## TaSi3C4 (space group P3m1)
GFN1-xTB (tight binding) results
lowest q = 0 optical phonon frequency ν_opt (minus sign if imaginary): 61.74 1/cm

## K5NCl2 (space group P4/mmm)
revPBE results
E_f: -0.74 eV per atom

## cubic lead zirconium oxide, pressure: 2 GPa
SCAN results
computed energy gap: 2.70 eV

## MgZnTe2 (space group P-4m2)
PET-OMAD-S (machine-learned potential) results
atomic volume: 30.6 Å^3/atom

## Mg3Si2GeSb6 (space group P31m)
r2SCAN results
E_f: 0.02 eV per atom

## GaB3N2P2 (space group P3m1)
LDA results
average electron effective mass: 0.36 m₀

## B3 zinc monoxide
LDA results
bulk elastic modulus: 163 GPa
measured: ZnO (zincite, P63mc): bulk modulus = 143.5 GPa (single crystal, 298 K, adiabatic)

## Ge3Si (space group P-3m1), +1.6% axial strain along [0001] at fixed cross-section
HSE06 results
computed minimum direct energy gap: 0.877 eV

## Sc2In2GaN5 (space group R3m), (0001) biaxial strain, ε = +1%
MACE-MPA-0 (machine-learned potential) results
atomic volume: 11.9 Å^3/atom

## cobalt monoboride (CoB) (space group Cmcm), uniaxially strained by +2.4% along [100]
rev-vdW-DF2 results
atomic volume: 7.8 Å^3/atom
measured: unstrained CoB (Pnma): volume = 7.86 Å³/atom (diffraction)

## RbYSn2O6 (space group I-42m)
MACE-MPA-0 (machine-learned potential) results
atomic volume: 13.5 Å^3/atom

## Au7Cu3 (space group C2), +3% biaxial strain in the (100) plane
PBE+D3(BJ) results
remark: doubtful: the k-mesh, or the interpolation on it, may be too coarse
mean density of states in a window of roughly ±0.2 eV centred on EF: 0.348 states/eV per atom

## NbHfO4 (space group Cmmm)
PBE results
atomic volume: 12.4 Å^3/atom

## vacancy-ordered double perovskite cesium hexaiodotellurate(IV)
MACE-MPA-0 (machine-learned potential) results
atomic volume: 49.5 Å^3/atom

## BiFeTe3 (space group Pm-3m)
LDA results
remark: doubtful
E_f: 0.24 eV per atom

## Cu3Au-type PdAu3, uniaxially strained by -3% along [001]
PBE+SOC results
computed energy gap: 0.00 eV